| formula | symmetry | case | method | theoretical minimum direct band gap [eV] | measured |
|---|---|---|---|---|---|
| rutile HfO2 | P42/mnm | +1.6% biaxial strain in the (001) plane | GW (G₀W₀@PBE) | 5.645 | unstrained HfO2 (monoclinic, P21/c): smallest direct gap = 5.61 eV (powder, 300 K, diffuse reflectance) |